Simulation summary

[GGA-PBEsol] TmMn2Ge2 (I4/mmm), -1.5% biaxial strain in the (110) plane (remark: doubtful): density of states within about 0.2 eV of the Fermi level = 2.332 states/eV per atom
[GW (G0W0 from HSE06)] B8N2AsP3Sb2 (C2): onset of strong absorption (10 per μm) = 3.490 eV, reflectance at 589 nm = 28.09 %, refractive index at 589 nm = 3.255, extinction coefficient at 589 nm = 0.000, refractive index at 193 nm = 3.035, extinction coefficient at 193 nm = 2.883
[r²SCAN] K2VCl3F (Immm), spins ferromagnetic: volume = 23.4 Å³/atom
[r²SCAN+SOC] Ba2UMnS6 (Fm-3m): largest spin moment on one atom = 4.001 μB, largest orbital moment on one atom, in size = 0.428 μB
[LDA] C5H10N10O2 (P-1), at 0.5 GPa: computed band gap = 3.18 eV
[DD-RSH-CAM] As2S2Se (R3m), +1% biaxial strain in the (0001) plane: computed smallest direct gap = 1.042 eV
[LDA] Mo2IrPt5 (Amm2), -2% biaxial strain in the (001) plane: density of states within about 0.2 eV of the Fermi level = 0.868 states/eV per atom
[B3LYP] rutile-type ZrO2 (P42/mnm): computed smallest direct gap = 5.491 eV; vs experimental value: ZrO2 (monoclinic, P21/c): smallest direct gap 5.3 eV (electron energy loss spectroscopy)